Calculated properties

## GeSc2Te4, two-dimensional crystal, uniaxially strained by +0.8% along a shortest lattice vector
SCAN results
computed minimum vertical band gap: 1.259 eV

## Ga2AsCl in P-6m2
rev-vdW-DF2 results
computed minimum vertical band gap: 0.399 eV

## MoWSe2Te2 in P3m1, +2% biaxial strain in (0001), no Poisson relaxation
PW91 results
computed minimum vertical band gap: 0.944 eV

## ZnSe
HSE06@PBE results
computed minimum vertical band gap: 2.369 eV
lab value: band gap = 2.8 eV (cubic)

## BiSbSe2Te in R3m
GW (G0W0@PBE) results
remark: doubtful: the gap is so narrow that the bands may be crossed or inverted
computed minimum vertical band gap: 0.083 eV
lab value: BiSbSe2Te (tetradymite solid solution, R-3m): band gap = 0.3 eV (77 K, scanning tunneling spectroscopy)

## Fe2Si3 in P-4c2
rev-vdW-DF2 results
computed minimum vertical band gap: 0.266 eV

## Al3InNAs3 in Cm, +1% equibiaxial strain in (001)
HSE06@PBE results
computed minimum vertical band gap: 1.114 eV

## HgZnS2 in P3m1, at 1 GPa
HSE06@PBE results
computed minimum vertical band gap: 1.488 eV

## HfGeSi2O8 in P2/m
GGA-PBEsol results
computed minimum vertical band gap: 1.809 eV

## MoWO6 in Amm2, shear strain of +2.25% between the [010] and [001] directions
HSE results
computed minimum vertical band gap: 2.680 eV

## Li4AgCuAs2 in R3m
r²SCAN results
computed minimum vertical band gap: 0.312 eV

## Y3Si6N11 in P4bm, external pressure of 3 GPa
r²SCAN results
computed minimum vertical band gap: 3.564 eV

## Ga6Te3SeS2, two-dimensional crystal
LDA results
computed minimum vertical band gap: 1.270 eV

## MoW3S2Se6 in Pm
GW (G0W0@PBE) results
computed minimum vertical band gap: 1.502 eV

## GaP, +1.2% equibiaxial strain in (001)
GW (G0W0@PBE) results
computed minimum vertical band gap: 2.129 eV
lab value: unstrained GaP (F-43m): smallest direct gap = 2.9 eV (300 K)

## ThAg2N2 in P-3, external pressure of 6 GPa
mBJ results
computed minimum vertical band gap: 1.337 eV

## marcasite-type FeSe2 in Pnnm, uniaxially strained by +1.5% along [001]
LDA results
remark: doubtful
computed minimum vertical band gap: 0.922 eV

## Na2SeCl3I3 in R3m, external pressure of 2 GPa
HSE06@PBE results
computed minimum vertical band gap: 1.601 eV

## InSe, two-dimensional crystal, uniaxial strain of +4% parallel to the shortest primitive vector, no Poisson relaxation
HSE results
computed minimum vertical band gap: 2.584 eV

## Sb2Sn2O7 in Fd-3m
RPBE results
computed minimum vertical band gap: 2.387 eV

## GaAl7N4P4 in Pm
HSEsol results
remark: doubtful: the step to a band edge, which was taken from another method's bands, may not hold here
computed minimum vertical band gap: 0.380 eV

## Sr2RbCsI6 in P4/mmm
PBE+D3(BJ) results
computed minimum vertical band gap: 3.787 eV

## beta-GaSe in P63/mmc
LDA results
computed minimum vertical band gap: 0.752 eV
lab value: smallest direct gap = 1.97 eV (powder, diffuse reflectance)

## cubic GeTe in Fm-3m
HSE results
computed minimum vertical band gap: 0.455 eV